Simulation summary

crystal & symmetry & system & method & remark & ionization energy (IE) calculated with the DD-RSH-CAM hybrid functional [eV] & EA (DD-RSH-CAM) [eV] & experimental value \\
\hline
RaBa(O$_2$)$_2$ & P2$_1$/m, #11 & (2 0 1) face & DD-RSH-CAM, as a correction to r²SCAN+rVV10 & - & 5.76 & -1.12 & - \\
In4Ga3O9(AsO4) & R-3 & (0001) surface & DD-RSH-CAM, as a correction to r²SCAN+rVV10 & - & 11.45 & 7.78 & - \\
KGaTi$_2$O$_6$ & Cmcm, #63 & (0 1 0) face & DD-RSH-CAM, as a correction to r²SCAN+rVV10 & - & 6.45 & -0.30 & - \\
BaHf(BO$_3$)$_2$ & R$\bar{3}$, #148 & (10$\bar{1}$4) face & DD-RSH-CAM, as a correction to r²SCAN+rVV10 & about 0.7 eV less on a face of like energy & 8.83 & 0.11 & - \\
lanthanum dioxymonocyanamide & P$\bar{3}$m1, #164 & (10$\bar{1}$1) face & DD-RSH-CAM, as a correction to r²SCAN+rVV10 & - & 6.60 & 0.51 & - \\
CaSnO3 & R-3 & (0001) surface & DD-RSH-CAM, as a correction to r²SCAN & - & 6.12 & -0.20 & CaSnO3 (Pnma): ionisation energy 8.207 eV (film, 17 nm, in situ UPS) \\